GGA-PBE predicts that AlB6TaTi (P-6m2) has a ΔEf of -0.58 eV atom⁻¹. r²SCAN predicts that Ca2PtTl (Fm-3m) has a ΔEf of -0.63 eV atom⁻¹. r²SCAN gives AsSU (P4/nmm) a ΔEf of -1.48 eV atom⁻¹. r²SCAN gives thallium oxychloride (TlOCl) (P4/nmm) a ΔEf of -0.73 eV atom⁻¹. r²SCAN+rVV10 gives ordered K1.5Na0.5WTcO6 (P63/mmc) a ΔEf of -2.16 eV atom⁻¹. GGA-PBEsol predicts that CoMnSe2 (I-42d) has a ΔEf of -0.13 eV atom⁻¹. r²SCAN+U+rVV10 predicts that Cl6Cs2LiMo (P-3m1) has a ΔEf of -1.95 eV atom⁻¹. r²SCAN+D4 gives PtXeF6 (P-1) a ΔEf of -1.14 eV atom⁻¹. GGA-PBE gives Na3As-type rubidium antimonide a ΔEf of -0.37 eV atom⁻¹. GGA-PBE gives B2HfO6Zn (P-31c) a ΔEf of -2.48 eV atom⁻¹. r²SCAN predicts that CuMgO2 (Pmma) has a ΔEf of -1.83 eV atom⁻¹. r²SCAN+U predicts that NaSmVO4 (P-421m) has a ΔEf of -2.93 eV atom⁻¹. r²SCAN gives Zr2V3Si3B (Cmcm) a ΔEf of -0.72 eV atom⁻¹. r²SCAN+rVV10 gives BF2H2KO2 (C2/c) a ΔEf of -2.26 eV atom⁻¹. r²SCAN+U predicts that LuMgV2O6 (P1) has a ΔEf of -2.94 eV atom⁻¹. r²SCAN predicts that Ba2CeO6Ta (C2/m) has a ΔEf of -3.39 eV atom⁻¹. r²SCAN predicts that perovskite calcium hafnate has a ΔEf of -3.65 eV atom⁻¹. In the lab, it shows a formation enthalpy of -433 kcal/mol (298 K). r²SCAN+U predicts that Co2LiO8P2 (C2) has a ΔEf of -2.08 eV atom⁻¹. GGA-PBE predicts that CsCdBr3 (Pm-3m) has a ΔEf of -1.25 eV atom⁻¹. When CsCdBr3 (P63/mmc) is measured, the formation enthalpy is -743 kJ/mol (powder, 298.1 K, solution calorimetry). r²SCAN predicts that MgNaO2Rb (C2/c) has a ΔEf of -1.93 eV atom⁻¹. r²SCAN predicts that KTcAs (P4/nmm) has a ΔEf of -0.34 eV atom⁻¹. r²SCAN predicts that Mn4S8V (F-43m) has a ΔEf of -0.87 eV atom⁻¹. GGA-PBE gives BaHgTe (P4/nmm) a ΔEf of -1.14 eV atom⁻¹. r²SCAN predicts that pyrochlore lutetium pyrogermanate (Fd-3m) has a ΔEf of -2.84 eV atom⁻¹.